At the PET-OMat-S (machine-learned potential) level, VSn2NbS8 (P2/m) (remark: doubtful: it includes the strain energy of another functional's geometry) shows an energy of formation of -0.58 eV/atom.
According to BLYP, rutile HfO2 has a theoretical smallest direct gap of 3.707 eV. As measured, HfO2 (monoclinic, P21/c) has a smallest direct gap of 5.61 eV (powder, 300 K, diffuse reflectance).
According to GFN1-xTB (tight binding), ordered InP0.75As0.25 (Cm) has a bulk modulus of 64 GPa.
At the PBE level, Y11Mn4In9 (Cmmm) shows a lattice constant a of 14.63 Å, a lattice constant b of 21.97 Å and a lattice constant c of 3.694 Å.
At the PBEsol level, Sr3SnTi2O9 (Cmmm) (+1.6% biaxial strain in the (001) plane) shows a lattice constant a of 5.673 Å, a lattice constant b of 17.03 Å, a lattice constant c of 3.926 Å, a density of 5.439 g/cm³, a mean distance to the nearest neighbour of 2.114 Å and a shortest distance from Ti to its first shell of neighbours of 1.953 Å.
At the PBE level, Sr2HfRuO6 (P4/mcc) (+2.4% (001) biaxial strain) shows a lattice constant a of 5.820 Å, a lattice constant c of 8.061 Å, a density of 6.700 g/cm³, a mean distance to the nearest neighbour of 2.164 Å, a shortest distance from Ru to its first shell of neighbours of 2.015 Å and a longest distance from Ru to its first shell of neighbours of 2.046 Å.
According to LDA, TaVN2 (P4/mmm) (remark: doubtful) has a density of states within about 0.2 eV of the Fermi level of 0.714 states/eV per atom.
At the r²SCAN+D3(BJ) level, ZnGeN2 (P-6m2) (on the lattice of ZnSiN2) (remark: doubtful) shows a density of states within about 0.2 eV of the Fermi level of 0.259 states/eV per atom.
At the PBE level, Co2SiWO7 (Cm) (remark: doubtful) shows a mean electron mass of 5.85 m_e.
According to PBEsol, Ru2CoNiAl4 (Cmmm) (-2% (001) biaxial strain) has a volume of 12.1 Å³/atom.
According to PBE+D3(BJ), ordered W0.75Mo0.25S2 (P-6m2) (-2.25% (0001) biaxial strain) has a lowest optical phonon at the zone centre (negative if imaginary) of 21.58 cm⁻¹ and a mean electronic relative permittivity of 11.82.
At the r2SCAN level, ordered TiGe0.5Si1.5 (C222) shows a volume of 14.4 Å³/atom.
According to PBEsol, Ge2Si (I-4m2) (-2% (110) biaxial strain) has a theoretical band gap of 0.18 eV.
At the optB88-vdW level, Ba2ZrTiO6 (Fm-3m) shows a theoretical smallest direct gap of 2.335 eV.
At the MACE-MPA-0 (machine-learned potential) level, MnGeO3 (R3c) shows a shear modulus (Hill average) of 73.89 GPa, a Young's modulus (Hill average) of 190.5 GPa, a Poisson's ratio (Hill average) of 0.289, a longitudinal speed of sound in a polycrystal of 6.723 km/s, a transverse speed of sound in a polycrystal of 3.662 km/s and an elastic Debye temperature of 553.9 K. In the lab, MnGeO3 (ilmenite structure, R-3) shows a longitudinal speed of sound of 6.96 km/s (polycrystal) and a transverse speed of sound of 3.61 km/s (polycrystal). In the lab, MnGeO3 (orthopyroxene (enstatite type), Pbca) shows a Debye temperature of 230 K (calorimetric, from heat capacity between 15.6 and 29 K).
At the LDA level, TiV4Si3 (I4/mcm) (-1.2% biaxial strain in the (001) plane) shows a volume of 12.5 Å³/atom.
According to PBEsol, SnTe (Fm-3m) (on the lattice of GeTe) (remark: doubtful) has a density of states within about 0.2 eV of the Fermi level of 0.116 states/eV per atom.
According to PBEsol, SrCaTi2O6 (P4mm) (+2.4% (001) biaxial strain) has a mean electron mass of 0.58 m_e.
According to PBE+D3(BJ), Al2Se3 (P-3m1) (+0.8% strain applied along the [1-100] axis) has a volume of 21.4 Å³/atom. Measurements on unstrained Al2Se3 (Cc) find a volume of 24.63 Å³/atom (diffraction).
At the MACE-MPA-0 (machine-learned potential) level, AlInGa2O6 (R3) shows a lowest optical phonon at the zone centre (negative if imaginary) of 142.8 cm⁻¹.
According to PET-OMAD-S (machine-learned potential), PtNiSi2 (Pm) (+4.5% shear strain between [100] and [010]) has an energy relative to the unstrained cell of 7.461 meV/atom and a shear stress of 3.933 GPa.
According to PBE, PdNiGeSi (P4mm) (-1.6% (100) biaxial strain) has a volume of 14.0 Å³/atom.
According to PET-OMAD-S (machine-learned potential), BeCd3Zn3Se7 (R3m) has an energy of formation of -0.59 eV/atom.
At the r2SCAN level, Sr4Mn6O18I (I23) shows a net moment of 0.45 μB/atom.
According to PBEsol, AlNbC2 (P63mc) (lattice parameters set to GaNbC2 values) has a mean distance to the nearest neighbour of 2.031 Å and a mean distance from the Al site to its 4 nearest neighbours of 2.067 Å.
According to MACE-MPA-0 (machine-learned potential), HfSn3Te8 (R-3m) has a bulk modulus of 22 GPa.
At the r2SCAN level, YScAlN3 (P3m1) (+2.4% strain applied along the [1-100] axis) shows a theoretical smallest direct gap of 1.872 eV.
At the PET-OMat-S (machine-learned potential) level, Ge2BiSb3Te8 (Cm) (at 4.5 GPa) shows a volume of 28.1 Å³/atom.
According to GW (G₀W₀@PBE), Ga2AlAs2P (I-4m2) has a theoretical smallest direct gap of 1.904 eV.
According to PBE, wurtzite InN (at 3 GPa) has a volume of 15.6 Å³/atom. In experiments on InN (P63mc) at ambient pressure, the volume is 15.39 Å³/atom (diffraction).
According to rev-vdW-DF2, MoH (P42/mmc) has a density of states within about 0.2 eV of the Fermi level of 0.572 states/eV per atom and a mean Fermi velocity of 4.913 10⁵ m/s.
According to PBE, Sc3Zr2Co (P63/mmc) has a lattice constant a of 6.146 Å and a lattice constant c of 7.682 Å.